1. MnCs₂F₂Cl₄ in I4/mmm, no. 139: GGA-PBEsol largest spin moment on one atom 2.521 μB
2. UFe4Al8 in C2/m, neutral H interstitial, 26-atom cell: GGA-PBEsol (remark: doubtful: the result may have an error that comes from the set-up or the analysis) largest spin moment on one atom 1.341 μB
3. Li2NbVSe4 in P-6m2, (11-20) surface, 8.6 Å film: GGA-PBEsol (remark: doubtful) largest spin moment on one atom 0.810 μB
4. CuRaB₂O₅ in C2, no. 5: PBEsol+U largest spin moment on one atom 0.735 μB
5. MnBaP₂Se₈ in P-3, no. 147: r2SCAN meta-GGA largest spin moment on one atom 3.419 μB
6. MnAgO₂ in C2/m, no. 12, (100) facet, film thickness 10.7 Å: vdW-DF-C09 (remark: not the ground state) largest spin moment on one atom 3.640 μB
7. UO2 in Fm-3m: OFR2 largest spin moment on one atom 1.956 μB; vs lab value: ordered moment = 1.74 μB (fluorite, for U, 5 K)
8. InMnI3, (110) film, about 8 Å thick (on the ordered crystal's own axes): HSE12 (remark: not the ground state) largest spin moment on one atom 4.591 μB
9. UNiO4 in Imma: TM largest spin moment on one atom 1.559 μB
10. GdLuO3 in Pnma, (001) surface, 11.2 Å film: HSE06 hybrid DFT largest spin moment on one atom 6.936 μB
11. CdI2-type vanadium(II) bromide, 2D form, 2L: HSE06+D3 (remark: not the ground state) largest spin moment on one atom 2.697 μB
12. Al₂Ga₄N₅P in Cm, no. 8, neutral vacant Ga site (Va_{Ga}) (site 3 of 4), cell size N_atoms = 36: DFT-LDA largest spin moment on one atom 0.399 μB
13. α-PbO2-type SnO2 in Pbcn, Re substituting for Sn, 1 in 8: r2SCAN meta-GGA (remark: doubtful: differences from other cells or methods may come from unequal k-meshes, smearings or other settings) largest spin moment on one atom 1.743 μB
14. PdMg₁₅C₈ in F-43m, no. 216: HSE06 hybrid DFT (remark: doubtful: the k-mesh, or the interpolation on it, may be too coarse) largest spin moment on one atom 0.432 μB
15. PuSrO₄ in R-3m, no. 166: HSEsol largest spin moment on one atom 2.425 μB
16. SnVS₄ in Imma, no. 74: HISS largest spin moment on one atom 1.696 μB